## Ta-Pt-Sn compound TaPt₆Sn [P4/mmm], ε_biax = -4.5% in the (001) plane
r2SCAN meta-GGA results
cell length a: 3.813 Å
c lattice constant: 8.474 Å
ρ: 19.82 g/cm³
average nearest-neighbour interatomic distance: 2.696 Å
minimum first-shell coordination distance d_min of Sn: 2.696 Å
largest Sn–ligand distance in the first coordination shell: 2.935 Å

## Ag-Bi compound Ag₄Bi [C2/m]
HSE06 hybrid DFT results
average volume per atom: 20.2 Å^3/atom

## LuNbSe₄ (lutetium niobium selenide) [C2/c]
r2SCAN meta-GGA results
cell length a: 8.077 Å
lattice constant b: 14.02 Å
c lattice constant: 6.410 Å
ρ: 6.669 g/cm³
average nearest-neighbour interatomic distance: 2.569 Å
interaxial angle β in the conventional cell: 126.8 °

## BaCaBiBr (barium calcium bismuth bromide) [R3̄m], uniaxially strained by -4.5% along [11̄00]
WC results
calculated smallest direct gap: 1.753 eV

## MgTcF₆ (magnesium technetium fluoride) [R3̄]
DFT (PBEsol) results
remark: doubtful: the average over energy may be far from the value at the Fermi level itself, and can even change the other way
average DOS within approximately ±0.2 eV of the Fermi level: 1.915 states/eV per atom

## beta-indium monoselenide [P6₃/mmc], initial symmetry P63/mmc
rVV10 results
Voigt–Reuss–Hill shear modulus: 12.84 GPa
modulus of elasticity (Hill average): 33.36 GPa
C11: 58.58 GPa
C12: 20.23 GPa
C13: 14.33 GPa
C33: 40.18 GPa

## Ag₂MgSiS₂Se₂ [C2]
r2SCAN meta-GGA results
formation enthalpy: -0.68 eV per atom

## ruthenium [R3̄m]
BEEF-vdW results
average volume per atom: 13.9 Å^3/atom
expt.: Ru (P63/mmc): volume 13.55 Å³/atom (diffraction)

## Hf₄ScGaN₂ (hafnium scandium gallium nitride) [P6̄m2]
PET-OMat-S (machine-learned potential) results
formation enthalpy: -1.03 eV per atom

## YCu₂Bi₂Te₂O₄ [I4/mmm]
rev-vdW-DF2 results
average DOS within approximately ±0.4 eV of the Fermi level: 0.169 states/eV per atom

## InAl₂As₂Sb [Cm]
PET-OMAD-S (machine-learned potential) results
frequency of the lowest Γ-point optical mode (negative values denote imaginary frequencies): 56.01 cm^-1

## plutonium(III) oxysulfide [P3̄m1]
PBEsol+U+SOC results
magnetic moment: 1.84 μB per atom

## Nb3B2 [P4/mbm], +3% uniaxial strain along [110]
r2SCAN meta-GGA results
average Poisson strain: -0.664 %

## CaH2 [Fm-3m], +0.5% biaxial strain in the (001) plane
r2SCAN meta-GGA results
energy relative to the unstrained structure: 0.137 meV/atom
average in-plane stress (tensile positive): 0.552 GPa

## V₂MnSn₅Si (vanadium manganese tin silicide) [C2]
DFT (PBEsol) results
magnetic moment: 0.13 μB per atom

## Os₃Ge (osmium germanide) [Pm3̄m], constrained to the Fe₃Ge lattice
PBEsol+SOC results
average DOS within approximately ±0.2 eV of the Fermi level: 1.281 states/eV per atom

## Ba₂SnO₂S₂ [P2₁/m]
r2SCAN meta-GGA results
optical transition energy (median): 7.064 eV

## IGZO [R3m], +1.5% shear deformation between [112̄0] and [11̄00]
vdW-DF-C09 results
remark: doubtful
orientationally averaged effective hole mass (harmonic average): 1.120 m₀

## Cu₄SnGeTe₆ [Cm]
DFT-LDA results
average DOS within approximately ±0.4 eV of the Fermi level: 0.232 states/eV per atom

## C₄H₁₂F₄O₂Se₂Sn₂ [P1̄], at 1.5 GPa
r2SCAN+D3(BJ)-ATM results
electron band mass: 1.33 m₀

## Tl₂CdGeS₄ [I4̄2m]
DFT (PBEsol) results
electron band mass: 0.43 m₀

## InAlSb₂ (indium aluminum antimonide) [R3m], ε_biax = +1% in the (0001) plane
mBJ results
calculated band gap: 0.95 eV

## HfSnPt2S8 [C2/m]
MS1 results
remark: doubtful: the gap is so narrow that the bands may be crossed or inverted
calculated band gap: 0.09 eV

## CsGeBiBr₆ [P312]
PET-OMAD-S (machine-learned potential) results
frequency of the lowest Γ-point optical mode (negative values denote imaginary frequencies): 18.58 cm^-1

## V₂CrS₄Se₂ [P3m1], ε_biax = +2.25% in the (0001) plane
r2SCAN-L results
average DOS within approximately ±0.2 eV of the Fermi level: 0.317 states/eV per atom
spin polarisation near the Fermi level: -54.77 %
max. atomic spin moment ms: 0.931 Bohr magnetons

## C2I4O2Pt2 [C2/c], -2.25% biaxial strain in the (001) plane
rVV10 results
average volume per atom: 27.9 Å^3/atom

## Co-Pt compound CoPt [P3̄m1]
LAK results
average volume per atom: 14.2 Å^3/atom
expt.: CoPt (P4/mmm): volume 13.34 Å³/atom (diffraction)

## CrIr4 [I4/m]
DFT (PBEsol) results
ρ: 20.14 g/cm³
average nearest-neighbour interatomic distance: 2.638 Å
cell length a: 5.989 Å
c lattice constant: 3.774 Å
mean bond length between the Ir site and its 12 nearest neighbours: 2.679 Å

## Sr6ZnGa [Cmmm]
HSE06 hybrid DFT results
remark: doubtful: it includes the strain energy of another functional's geometry
formation enthalpy: -0.14 eV per atom

## Au₃PS₄ [I4̄2m]
r2SCAN meta-GGA results
average DOS within approximately ±0.2 eV of the Fermi level: 0.040 states/eV per atom

## face-centered cubic Rn
HSE12 results
electron band mass: 0.32 m₀

## AuPF₆ [Fm3̄m]
DFT (PBEsol) results
calculated smallest direct gap: 1.260 eV